ZrS2 (P4_2/nmc, tetragonal) | PBE+D3(BJ) | computed smallest direct gap: 0.876 eV
ordered Ge0.375Si0.625 (Amm2, orthorhombic), +2% (100) biaxial strain | DFT (PBEsol) | volume: 21.6 Å³ per atom
monoclinic Na3YCl6 | DFT (PBEsol) | volume: 24.8 Å³ per atom; vs lab value: volume 25.23 Å³/atom (293 K, diffraction)
W2RuAl5 (P4/mmm, tetragonal) | DFT (PBEsol) | lattice constant a: 3.795 Å | lattice constant c: 8.173 Å | density: 8.515 g/cm³ | mean distance to the nearest neighbour: 2.684 Å | shortest distance from Al to its first shell of neighbours: 2.684 Å | longest distance from Al to its first shell of neighbours: 2.829 Å
BCT-ZnO, +1% (001) biaxial strain | r2SCAN meta-GGA | lowest optical phonon at the zone centre (negative if imaginary): 68.88 cm⁻¹
CaF2 (Fm-3m, cubic) | SevenNet-l3i5 (machine-learned potential) | volume: 14.0 Å³ per atom; vs lab value: volume 13.59 Å³/atom (diffraction)
BaCd2CSe (P3m1, trigonal) | PET-MAD-S 1.6+D3(BJ) (machine-learned potential) | lowest optical phonon at the zone centre (negative if imaginary): 72.48 cm⁻¹
AlBAs2 (P-4m2, tetragonal) | r2SCAN meta-GGA | computed band gap: 0.95 eV
KCaCO3F (P-6m2, hexagonal), +2% (0001) biaxial strain | PET-MAD-S 1.6 (machine-learned potential) | volume: 14.7 Å³ per atom; vs lab value: unstrained KCaCO3F (P-6m2): volume 14.32 Å³/atom (293 K, diffraction)
MoReSn2Te8 (P3m1) | DFT (PBEsol) (remark: doubtful) | largest spin moment on one atom: 0.000 μB
NbWSe4 (P-6m2, hexagonal), -1.5% uniaxial strain parallel to [1-100] | rVV10 | density of states within about 0.2 eV of the Fermi level: 0.487 states/eV per atom | energy relative to the unstrained cell: 2.200 meV/atom | uniaxial stress, positive in tension: -2.090 GPa
ordered Sc0.8Al0.2N (I4/mmm, tetragonal), under 10 GPa | r2SCAN meta-GGA (remark: without LO-TO splitting) | highest zone-center phonon: 824 cm⁻¹
BaIn2SbP (P6_3mc, hexagonal) | MACE-MPA-0 (machine-learned potential) | elastic constant C44: 22.66 GPa | Poisson's ratio (Hill average): 0.281 | longitudinal speed of sound in a polycrystal: 3.472 km/s | transverse speed of sound in a polycrystal: 1.916 km/s | elastic Debye temperature: 198.3 K
Rb2MnVF8 (P2/c, monoclinic) | PBE+U | largest spin moment on one atom: 3.860 μB
FePt2Co (P4/mmm, tetragonal) | PET-OMat-S (machine-learned potential) (remark: without LO-TO splitting) | highest zone-center phonon: 251 cm⁻¹
rutile MgF2 | PBE+D4 | computed smallest direct gap: 6.578 eV; vs lab value: band gap 12.4 eV (reflectance)